Computed values

HSE06 hybrid DFT predicts that MgPd3Ag2 (P-3m1) has a volume per atom of 16.1 A^3/atom.
r2SCAN meta-GGA predicts that LiIrAs2O6 (R3) (remark: doubtful: two programs disagree under PBEsol) has a volume per atom of 12.3 A^3/atom.
r²SCAN+SOC gives Cd3ZnSe2Te2 (R3m) a volume per atom of 30.3 A^3/atom.
optPBE-vdW gives CoCuAl2 (Pmc21) a volume per atom of 12.9 A^3/atom.
rVV10 predicts that Y3BiSe4F4 (P3m1) has a volume per atom of 19.9 A^3/atom.
DFT (PBEsol) gives SrPtGa (P6_3/mmc) a volume per atom of 23.3 A^3/atom.
optB86b-vdW predicts that Mg2YAg (F-43m) has a volume per atom of 21.9 A^3/atom.
HSE06 hybrid DFT predicts that MgB2SeS3 (Cm) (+1.5% biaxial strain in the (100) plane) has a volume per atom of 18.7 A^3/atom.
DFT (PBEsol) predicts that TlCdBiCl6 (P312) has a volume per atom of 31.4 A^3/atom.
DFT (PBEsol) gives BaAu2SnTe2Se2 (C2) (remark: doubtful: it relaxed to a cell whose proportions differ from the given one's by over 8%) a volume per atom of 30.5 A^3/atom.
When Cu (Fm-3m) is measured, the volume is 11.60 Å³/atom (diffraction). TM gives fcc Cu a volume per atom of 11.3 A^3/atom.
r²SCAN+D4 gives Ca2OBrI (C2/m) a volume per atom of 27.9 A^3/atom.
r2SCAN meta-GGA predicts that Fe6In5Pb (Immm) has a volume per atom of 18.8 A^3/atom.
MACE-MPA-0 (machine-learned potential) gives MnPdPt2O6 (Cmmm) (remark: not the ground state) a volume per atom of 11.8 A^3/atom.
DFT (PBEsol) gives Ta2W4Ti (R-3m) a volume per atom of 16.1 A^3/atom.
r²SCAN+D3(BJ) gives AgAlSSe (Pm) a volume per atom of 22.1 A^3/atom.